First-principles data

formula & symmetry & system & lab value & method & remark & V/N [Å³/atom] \\
\hline
monoclinic Zr$_{2}$Ti$_{3}$Ge$_{4}$ & P2$_{1}$/c & (001) biaxial strain, ε = +0.8% & - & PET-OMat-S (machine-learned potential) & - & 17.4 \\
rhombohedral Pd$_{6}$Te & R$\bar{3}$m & - & - & mBEEF & - & 15.6 \\
monoclinic chromium monosilicide & P2$_{1}$/c & -1% uniaxial strain parallel to [100] & unstrained CrSi (P213): volume = 12.33 Å³/atom (diffraction) & MACE-MPA-0 (machine-learned potential) & - & 12.2 \\
monoclinic NaSbSe$_{2}$ & C2/c & - & - & DFT-HSE06 & - & 27.6 \\
hexagonal CsAcTe$_{2}$ & P6$_{3}$/mmc & - & - & SevenNet-l3i5 (machine-learned potential) & - & 46.8 \\
tetragonal TaCo$_{8}$ & I4/mmm & - & - & DFT-PBEsol & - & 11.0 \\
orthorhombic NiAg$_{5}$ & Cmmm & - & - & DFT-PBEsol & - & 15.6 \\
rhombohedral C$_{6}$H$_{12}$N$_{3}$OP & R3m & - & volume = 7.89 Å³/atom (diffraction) & r2SCAN+D3(BJ) & - & 7.7 \\
monoclinic Y$_{2}$Cr$_{2}$C$_{3}$ & C2/m & - & - & PET-OMat-S (machine-learned potential) & - & 13.4 \\
tetragonal MnFe$_{2}$PtPd$_{2}$ & P4mm & - & - & MACE-MPA-0 (machine-learned potential) & - & 14.4 \\
Pd & Fm-3m & - & volume = 14.75 Å³/atom (diffraction) & DFT-r2SCAN & - & 15.0 \\
rhombohedral RbYbSe$_{2}$ & R$\bar{3}$m & (0001) biaxial strain, ε = +1% & - & MACE-MPA-0 (machine-learned potential) & doubtful: it relaxed to a cell whose proportions differ from the given one's by over 8% & 33.5 \\
tetragonal BaPbUCoO$_{6}$ & I$\bar{4}$m2 & - & - & DFT-PBEsol & - & 13.1 \\
trigonal Nb$_{10}$Pb$_{7}$ & P$\bar{3}$1m & (0001) biaxial strain, ε = -1.6% & - & DFT-HSE06 & - & 20.5 \\
trigonal ScNbInC & P$\bar{3}$m1 & - & - & r2SCAN+SOC & - & 17.0 \\
rhombohedral ScTiP$_{2}$ & R$\bar{3}$m & - & - & N12 & - & 15.7 \\
pyrite-type GeN2 & Pa-3 & - & - & DFT-PBEsol & - & 8.6 \\
cubic Rb$_{2}$ZrBr$_{6}$ & Fm$\bar{3}$m & - & - & rVV10+U & - & 33.3 \\
CoCuSb3 & P63mc & - & - & vdW-DF-C09 & - & 20.4 \\
monoclinic InLuGe$_{2}$O$_{7}$ & C2/m & - & - & MACE-MPA-0 (machine-learned potential) & - & 13.6 \\
Sr2TaNO3 & Immm & -1.5% biaxial strain in the (001) plane & - & DFT-r2SCAN & - & 14.4 \\
triclinic C$_{6}$H$_{4}$F$_{4}$Br$_{2}$P$_{2}$ & P$\bar{1}$ & - & - & r2SCAN+D3(BJ)-ATM & - & 15.7 \\
CrF3 & Pm-3m & - & - & r2SCAN-L & - & 8.8 \\
monoclinic ordered PbSe$_{0.75}$Te$_{0.25}$ & P2/c & - & - & GFN1-xTB (tight binding) & - & 27.0 \\
monoclinic FePb$_{2}$SeTe$_{2}$ & C2/m & - & - & DFT-PBEsol & doubtful: the cells may differ in a second way, such as a distortion that only some of them made, so their differences needn't come from the stated change & 27.8 \\
MoAu2 & Immm & - & - & r2SCAN-L & - & 17.0 \\
monoclinic Sr$_{5}$BiPO$_{2}$ & Cm & - & - & mBEEF & - & 28.3 \\
Zr6RuGa2 & P-62m & - & - & HSEsol & - & 19.7 \\
hexagonal PuGe$_{2}$ & P6/mmm & - & PuGe2 (I41/amd): volume = 19.36 Å³/atom (diffraction) & DFT-HSE06 & not the ground state; doubtful: the cell isn't fully relaxed & 22.0 \\
orthorhombic WPtGe & Pnma & - & - & DFT-HSE06 & - & 15.1 \\
tetragonal ordered ScSb$_{2}$O$_{4}$Br$_{0.5}$Cl$_{0.5}$ & I4/mmm & - & - & DFT-r2SCAN & - & 15.0 \\
rhombohedral NbCo$_{3}$ & R$\bar{3}$m & - & - & DFT-r2SCAN & - & 11.7 \\